Simulation summary

DFT-HSE06 run on Ca₃OZn [#166] finished: mean density of states in a window of roughly ±0.4 eV centred on E_F = 0.417 states/eV per atom
DFT-PBEsol run on theta-TaN [P-6m2], Nb substituting for Ta, 25% Nb finished: mean density of states in a window of roughly ±0.4 eV centred on E_F = 0.090 states/eV per atom
DFT-r2SCAN run on Au₂Ca₃Sr₄ [#12], neutral interstitial N atom (Nᵢ), supercell size: 27 atoms finished: mean density of states in a window of roughly ±0.4 eV centred on E_F = 0.801 states/eV per atom
DFT (LDA) run on Ti4C3Bi [P63/mmc] finished: mean density of states in a window of roughly ±0.4 eV centred on E_F = 0.486 states/eV per atom
optB88-vdW run on RhAl5 [I4/mcm], Ag substituting for Rh, 12.5% Ag finished: mean density of states in a window of roughly ±0.4 eV centred on E_F = 0.314 states/eV per atom
DFT-r2SCAN run on HfNi₁₂Sb₂Zr [#139] finished: mean density of states in a window of roughly ±0.4 eV centred on E_F = 0.528 states/eV per atom, energy relative to the composition-weighted average of HfNi₆Sb and ZrNi₆Sb in their P4/mmm forms = 0.211 meV/atom
DFT (LDA) run on CaLa4Te5 [I4/mmm], neutral La-on-Te antisite (next to 4 Ca and 2 La), 50-atom cell finished: mean density of states in a window of roughly ±0.4 eV centred on E_F = 0.568 states/eV per atom
DFT (LDA) run on famatinite (Cu₃S₄Sb) finished: mean density of states in a window of roughly ±0.4 eV centred on E_F = 0.296 states/eV per atom
DFT-r2SCAN run on Bi₂Ni₃Se₂ [#199], neutral Ni vacancy defect (Vac_Ni), supercell size: 28 atoms finished: mean density of states in a window of roughly ±0.4 eV centred on E_F = 0.344 states/eV per atom
DFT-r2SCAN run on RaMnN3 [Cmcm], neutral Mn interstitial, 30-atom cell (remark: doubtful) finished: mean density of states in a window of roughly ±0.4 eV centred on E_F = 0.384 states/eV per atom, degree of spin polarisation around E_F = 5.02 %, cell spin magnetic moment = 8.843 Bohr magnetons, maximum site-projected spin moment = 2.297 Bohr magnetons
DFT (LDA) run on L12 Fe₃Ga finished: mean density of states in a window of roughly ±0.4 eV centred on E_F = 0.801 states/eV per atom, degree of spin polarisation around E_F = -14.91 %, maximum site-projected spin moment = 2.179 Bohr magnetons; vs experiment: Fe3Ga (Fm-3m): ordered moment = 1.7 μB (for Fe)
DFT-r2SCAN run on TaPd6Te [P4/mmm], Cu substituting for Pd (next to 8 Pd and 4 Ta), 1 in 24 finished: mean density of states in a window of roughly ±0.4 eV centred on E_F = 0.451 states/eV per atom
r²SCAN-L run on In₅Ti₂ [#127], Tl substituting for In (Tl_In) (site 1 of 2), site fraction 1/20 finished: mean density of states in a window of roughly ±0.4 eV centred on E_F = 0.679 states/eV per atom
AM05 run on Ti4Cu2O [Fd-3m], Hf substituting for Ti (6-fold site), 1 in 16 finished: mean density of states in a window of roughly ±0.4 eV centred on E_F = 0.953 states/eV per atom, cell spin magnetic moment = 0.003 Bohr magnetons, maximum site-projected spin moment = 0.000 Bohr magnetons
DFT-HSE06 run on Cu₆O₈Sn [#225], neutral Cu vacancy defect (Vac_Cu), supercell size: 30 atoms finished: mean density of states in a window of roughly ±0.4 eV centred on E_F = 0.311 states/eV per atom
HSE03 run on Ag₂La₅Zn [#140] finished: mean density of states in a window of roughly ±0.4 eV centred on E_F = 0.987 states/eV per atom
DFT (LDA) run on Si6C [I-4m2], Ge substituting for Si (site 4 of 7), 8.33% Ge finished: mean density of states in a window of roughly ±0.4 eV centred on E_F = 0.061 states/eV per atom
DFT-PBEsol run on Cr₂Ta [#227] finished: mean density of states in a window of roughly ±0.4 eV centred on E_F = 1.051 states/eV per atom
DFT-r2SCAN run on ThCr2Si2-type LaCo2Si2 [I4/mmm], neutral Co-on-Si antisite, 25-atom cell finished: mean density of states in a window of roughly ±0.4 eV centred on E_F = 0.699 states/eV per atom
EV93 run on BGaPSb [#8], Ge substituting for P (Ge_P) (next to 1 B), site fraction 1/6 finished: mean density of states in a window of roughly ±0.4 eV centred on E_F = 0.119 states/eV per atom
DFT-r2SCAN run on Nb5Pd2 [I4/mmm] finished: mean density of states in a window of roughly ±0.4 eV centred on E_F = 0.870 states/eV per atom
DFT-PBEsol run on Pd₇Sc₃ [#2], Co substituting for Pd (Co_Pd) (site 4 of 4), site fraction 1/21 finished: mean density of states in a window of roughly ±0.4 eV centred on E_F = 0.453 states/eV per atom, degree of spin polarisation around E_F = -23.16 %, cell spin magnetic moment = 1.067 Bohr magnetons, maximum site-projected spin moment = 1.106 Bohr magnetons
optPBE-vdW run on α-molybdenum diboride, Al substituting for Mo (Al_Mo), site fraction 1/8 finished: mean density of states in a window of roughly ±0.4 eV centred on E_F = 0.451 states/eV per atom
DFT-PBEsol run on GaInPd₉Ta [#139] finished: mean density of states in a window of roughly ±0.4 eV centred on E_F = 0.440 states/eV per atom, energy relative to the composition-weighted average of TaPd₉Ga₂ and TaPd₉In₂ in their I4/mmm forms = 2.554 meV/atom
TM run on BiInNi [#216], Al substituting for Ni (Al_Ni), site fraction 1/8 finished: mean density of states in a window of roughly ±0.4 eV centred on E_F = 0.482 states/eV per atom
DFT-HSE06 run on Ag₂Cu [#156], Au substituting for Ag (Au_Ag) (site 6 of 6), site fraction 1/24 finished: mean density of states in a window of roughly ±0.4 eV centred on E_F = 0.226 states/eV per atom
HSEsol run on Ba₂Ge₄InPt₂Sn [#99] finished: mean density of states in a window of roughly ±0.4 eV centred on E_F = 0.281 states/eV per atom
DFT-r2SCAN run on C₂Ti₃V [#194], neutral vanadium-on-Ti antisite (6-fold site), supercell size: 48 atoms (remark: doubtful: the cells may differ in a second way, such as a distortion that only some of them made, so their differences needn't come from the stated change) finished: mean density of states in a window of roughly ±0.4 eV centred on E_F = 0.650 states/eV per atom
TM run on H₈Mg₄PdPt [#65] finished: mean density of states in a window of roughly ±0.4 eV centred on E_F = 0.097 states/eV per atom
DFT-HSE06 run on CrNiPt₂ [#123], Co substituting for Cr (Co_Cr), site fraction 1/8 (remark: doubtful: the cell isn't fully relaxed) finished: mean density of states in a window of roughly ±0.4 eV centred on E_F = 0.444 states/eV per atom, degree of spin polarisation around E_F = 17.92 %, cell spin magnetic moment = 36.84 Bohr magnetons, maximum site-projected spin moment = 3.513 Bohr magnetons
r²SCAN+D3(BJ) run on Nb6C3N [R3], neutral C vacancy (site 2 of 3), 40-atom cell finished: mean density of states in a window of roughly ±0.4 eV centred on E_F = 0.402 states/eV per atom
DFT (LDA) run on Ge9Si2C [P3m1] finished: mean density of states in a window of roughly ±0.4 eV centred on E_F = 0.108 states/eV per atom